Simulation summary

Crystal, Symmetry, System, Functional, Remark, Result, observed
orthorhombic Hf3Ru6In2Ga, Immm, -, DFT-r2SCAN, -, average distance from Ga to its 8 nearest neighbors 2.707 angstrom, -
tetragonal ordered CdSn0.5Si0.5Sb2, I-42m, -, MACE-MPA-0 (machine-learned potential), -, volume 33.9 Å3/atom, -
tetragonal VPt, P4/mmm, "under uniaxial strain of +2% in the [001] direction, other dimensions fixed", r²SCAN-L, -, DOS within ~0.2 eV of E_F 0.740 states/eV per atom; average electron speed at the Fermi level 4.367 10⁵ m/s; energy relative to the unstrained structure 6.965 meV per atom; uniaxial tensile stress (negative in compression) 8.002 GPa, -
Mg2SiGeSe6, R3, -, DFT-PBEsol, -, heat of formation -0.58 eV per atom, -
rhombohedral ordered In0.6Ga0.2Al0.2N, R3m, -, GW (G₀W₀@HSE06), -, theoretical E_g 1.27 eV, -
tetragonal ordered Rb0.5Na0.5ZnP, P4mm, -, PET-MAD-S 1.6 (machine-learned potential), without LO-TO splitting, maximum zone-center phonon frequency (no LO-TO splitting) 298 cm⁻¹, -
trigonal Mg2Y2LuIn, P-3m1, -, DFT-HSE06, -, volume 26.5 Å3/atom, -
L12 TiPd3, -, uniaxial [111] strain of -1.5%, DFT-HSE06, -, minimum optical phonon frequency ω_min at the Γ point (imaginary modes negative) 125.6 cm⁻¹, -
orthorhombic SrPdPt2O6, Cmmm, -, MACE-MPA-0 (machine-learned potential), -, heat of formation -1.19 eV per atom, -
monoclinic Cs2SrPb2Se4, C2/m, "-1.5% biaxial strain in (001), no Poisson relaxation", DFT-r2SCAN, -, energy relative to the unstrained structure 2.661 meV per atom; mean in-plane stress (negative in compression) -0.799 GPa, -
Nb2W5, R-3m, -, PET-MAD-S 1.6 (machine-learned potential), -, volume 16.5 Å3/atom, -
triclinic ordered Sr0.5Ca1.5PbSnO6, P1, -, DFT-PBEsol, -, static k value 24.9, -
4H-SnS2, P63mc, at 4 GPa, HSE06+D3(BJ), -, theoretical E_g 1.76 eV, "SnS2 (4-layer polytype, P63mc) at ambient pressure: band gap = 2.22 eV (optical absorption)"
Ga2InAsSb2, Imm2, -, DFT-PBEsol, -, maximum phonon frequency at Γ (simulation cell) 226.1 cm⁻¹, -
YCo2Zn, R3m, -, DFT-PBEsol, -, minimum optical phonon frequency ω_min at the Γ point (imaginary modes negative) 115.1 cm⁻¹, -
hexagonal ScAgGa, P-6m2, uniaxial [1-100] strain of +1.5%, DFT-HSE06, -, volume 18.8 Å3/atom, -